First-principles data

Q: What does DFT (r2SCAN) give for a (100) slab of Al2GaAs3 [Pmn2_1, No. 31] (10.0 Å film)?
A: The IP is 5.47 eV.

Task: estimate the DFT (r2SCAN) result for substitutional Ge on the In site (Ge_In) (site 2 of 2) in AlIn3As2Sb2 [Amm2, No. 38] (1 in 12).
Answer: lattice parameter a 4.377 angstrom, b-axis lattice constant 8.862 angstrom, lattice parameter c 12.41 angstrom, doped-site bond distance d_avg, averaged over the 4 nearest neighbours 2.628 angstrom and relative variation of the volume per atom -0.479 %

Q: What does hybrid DFT (HSE06) give for a neutral O interstitial in Li2SrSiO4 [I-42m] (32-atom cell, from the pure elements) (remark: doubtful: it includes the strain energy of another functional's geometry)?
A: The E_f is 1.75 eV.

Q: What does DFT (PBEsol) give for CoRh2Se6 [C2/m, No. 12]?
A: The lattice parameter a is 18.28 angstrom, the b-axis lattice constant is 3.650 angstrom, the lattice parameter c is 4.821 angstrom, the ρ is 7.626 g/cm^3, the average nearest-neighbor distance is 2.402 angstrom and the lattice angle β of the conventional cell is 90.03 degrees.

Q: What does r2SCAN+rVV10 give for FeAs2O [Pmc21]?
A: The lattice parameter a is 3.502 angstrom, the b-axis lattice constant is 7.402 angstrom and the lattice parameter c is 5.888 angstrom.

Q: What does DFT (r2SCAN) give for ordered InAs0.75Sb0.25 [Pmm2, No. 25]?
A: The lattice parameter a is 4.387 angstrom, the b-axis lattice constant is 8.816 angstrom and the lattice parameter c is 6.237 angstrom.

Q: What does DFT (PBEsol) give for AlWMo2Nb2 [Cm, No. 8]?
A: The electronic DOS in a window of about ±0.4 eV centered on the Fermi energy is 0.831 states/eV per atom and the ΔE_mix vs. C2/m Mo4WAl and C2/m Nb4WAl is -1.884 meV atom⁻¹.

Q: What does DFT (PBEsol) give for the (100) surface of Ca2PdH4 [I4/mmm] (5.3 Å film)?
A: The vacuum work function is 3.47 eV.

Task: estimate the PET-OMat-S (machine-learned potential) result for ZrPd7As2 [I4/mmm].
Answer: polycrystalline shear modulus in the Voigt-Reuss-Hill approximation 37.97 GPa, Young's modulus (Voigt–Reuss–Hill average) 104.3 GPa, elastic tensor component C11 179.2 GPa, elastic tensor component C12 112.4 GPa, elastic tensor component C13 124.8 GPa and elastic tensor component C33 161.6 GPa

Q: What does DFT (PBEsol) give for a (001) slab of B19 IrW [Pmma, No. 51] (9.6 Å film)?
A: The vacuum work function is 5.23 eV.

Q: What does hybrid DFT (HSE06) give for Cd4Ca3SrP6 [Cm, No. 8]?
A: The ΔE_mix vs. C2/m Sr2Cd2P3 and C2/m Ca2Cd2P3 is -0.082 meV atom⁻¹.

Task: estimate the hybrid DFT (HSE06) result for substitutional Te on the Si site (Te_Si) in ZnSiO3 [Ibam, No. 72] (1 in 8) (remark: doubtful: it includes the strain energy of another functional's geometry).
Answer: energy of substitution 6.39 eV

Task: estimate the r2SCAN+rVV10 result for a neutral Ir-on-Hf antisite (site 1 of 3) in Hf6Ir5Rh [P-1] (24-atom cell, from the pure elements) (remark: doubtful: it includes the strain energy of another functional's geometry).
Answer: E_f 3.18 eV

Q: What does mBEEF give for Cu2Sc6O [P2_1/c, No. 14]?
A: The theoretical electronic gap between occupied and empty levels is 0.000 eV.

Q: What does r2SCAN+rVV10 give for a 2D sheet of ordered NiTe0.5Se1.5 [R-3m, No. 166] (1 layer) (remark: doubtful)?
A: The electronic DOS in a window of about ±0.2 eV centered on the Fermi energy is 0.450 states/eV per atom.

Q: What does OFR2 give for substitutional Ru on the Co site (Ru_Co) in Al3PtCo2Zr3 [P-62m, No. 189] (1 in 6)?
A: The electronic DOS in a window of about ±0.4 eV centered on the Fermi energy is 0.598 states/eV per atom.

Q: What does hybrid DFT (HSE06) give for In2Pt8CeLa [P-4m2, No. 115] (remark: doubtful: it includes the strain energy of another functional's geometry)?
A: The ΔE_mix vs. F-43m CePt4In and F-43m LaPt4In is 3.399 meV atom⁻¹.

Task: estimate the DFT (PBEsol) result for a neutral Sr vacancy defect (Vac_Sr) in Mg5Sr [P4/mmm, No. 123] (54-atom cell).
Answer: electronic DOS in a window of about ±0.4 eV centered on the Fermi energy 0.517 states/eV per atom

Task: estimate the hybrid DFT (HSE06) result for a (100) slab of Al2InNP2 [Imm2, No. 44] (5.6 Å film).
Answer: average nearest-neighbor distance 2.053 angstrom, slab thickness between the outermost nuclei 4.263 angstrom and shortest nearest-neighbor distance 1.779 angstrom

Task: estimate the hybrid DFT (HSE06) result for SnMgCs2S4 [I-42m, No. 121].
Answer: heat of formation -1.11 eV per atom

Task: estimate the PBEsol+D3(BJ) result for SnIn4Mg4 [I4/mmm, No. 139].
Answer: theoretical electronic band gap 0.00 eV

Q: What does DFT (r2SCAN) give for Cu substituting for Zn in ZnIn3AsTe4 [P1] (1 in 4)?
A: The energy of substitution is 1.34 eV.

Task: estimate the hybrid DFT (HSE06) result for substitutional Ni on the Ru site (Ni_Ru) in Pt3Ru3MoTa [P-6m2, No. 187] (1 in 9) (remark: doubtful: it includes the strain energy of another functional's geometry).
Answer: energy of substitution 0.32 eV

Task: estimate the hybrid DFT (HSE06) result for a (110) slab of InAgPtSc [F-43m, No. 216] (9.3 Å film) (remark: doubtful).
Answer: electronic DOS in a window of about ±0.2 eV centered on the Fermi energy 0.420 states/eV per atom

Task: estimate the r2SCAN+D3(BJ) result for Al3B5N5P3 [Cm, No. 8].
Answer: average electron effective mass 0.89 m_0

Task: estimate the WC result for Cd4RbP2As [R-3m, No. 166].
Answer: theoretical electronic gap between occupied and empty levels 0.000 eV

Q: What does DFT (PBEsol) give for substitutional Pb on the Si site (Pb_Si) in CoRhSr2Si2 [P-4m2, No. 115] (12.5% Pb)?
A: The electronic DOS in a window of about ±0.4 eV centered on the Fermi energy is 0.583 states/eV per atom.

Q: What does DFT (r2SCAN) give for substitutional N on the C site (N_C) (site 5 of 7) in V3Ta2Hf2C7 [R3m, No. 160] (4.76% N)?
A: The lattice parameter a is 3.112 angstrom, the lattice parameter c is 52.85 angstrom, the doped-site bond distance d_avg, averaged over the 6 nearest neighbours is 2.267 angstrom and the relative variation of the volume per atom is 0.019 %.

Q: What does hybrid DFT (HSE06) give for a (010) slab of NiLi2O3 [C2/m, No. 12] (12.6 Å film) (remark: doubtful: differences from other cells or methods may come from unequal k-meshes, smearings or other settings)?
A: The theoretical electronic band gap is 1.31 eV.

Task: estimate the RS-DDH result for 4H-SnS2.
Answer: theoretical largest Eg near the Fermi energy 2.271 eV and theoretical electronic gap between occupied and empty levels 2.271 eV
Experimentally, it has a band gap of 2.22 eV (4-layer polytype, optical absorption).

Task: estimate the DFT-LDA result for Ir5VNb2 [Amm2, No. 38] (remark: doubtful: it includes the strain energy of another functional's geometry).
Answer: heat of formation -0.55 eV per atom

Task: estimate the hybrid DFT (HSE06) result for a (101) film of CuGa2Te4 (about 10 Å thick (on the ordered crystal's own axes), with Se for the outermost Te).
Answer: theoretical electronic band gap 0.00 eV